First-principles data

At the N12-SX level, RbO<sub>2</sub>Cl [Cmcm, no. 63] (ε<sub>biax</sub> = +0.5% in the (001) plane) shows a calculated smallest direct gap of 4.847 eV.

According to DFT-PBEsol, CrB-type HfAl [Cmcm, no. 63] has a density of 9.225 g/cm³, a mean distance to the nearest neighbour of 2.737 Å, a lattice constant a of 3.211 Å, a lattice constant b of 10.79 Å, a lattice constant c of 4.270 Å and a mean distance from the Al site to its 9 nearest neighbours of 2.835 Å. In experiments on it, the density is 9.07 g/cm³ (Bf type, powder, X-ray density from cell) and a = 3.253, b = 10.831, c = 4.282 Å (quoted from Edshammar, on the paper's own axes).

At the LAK level, alpha-VIr shows a density of states within about 0.2 eV of the Fermi level of 0.423 states/eV per atom and a mean Fermi velocity of 3.167 10⁵ m/s.

At the PBEsol+DMFT level, Y<sub>2</sub>TiIn<sub>2</sub> [Immm, no. 71] (fixed Y<sub>2</sub>ScIn<sub>2</sub> cell) shows a largest lasting moment of a d shell in the paramagnet of 0.810 μB, a largest instantaneous moment of a d shell of 1.808 μB and a mass enhancement of the quasiparticles of 1.372.

According to DFT-HSE06, Cu<sub>5</sub>SnSi [P4/mmm, no. 123] has a volume of 14 Å³ per atom.

At the DFT-r2SCAN level, Na<sub>2</sub>ZnGeSeS<sub>3</sub> [Cm, no. 8] shows a lowest optical phonon at the zone centre (negative if imaginary) of 77.73 cm⁻¹, a mean electronic relative permittivity of 4.776 and a long-wavelength refractive index (mean over directions) of 2.185.

According to rev-vdW-DF2, SrTiBr<sub>6</sub> [R-3m, no. 166] has an elastic constant C44 of 9.36 GPa.

At the DFT-HSE06 level, TiPdNiIn [F-43m, no. 216] shows a bulk modulus of 159 GPa.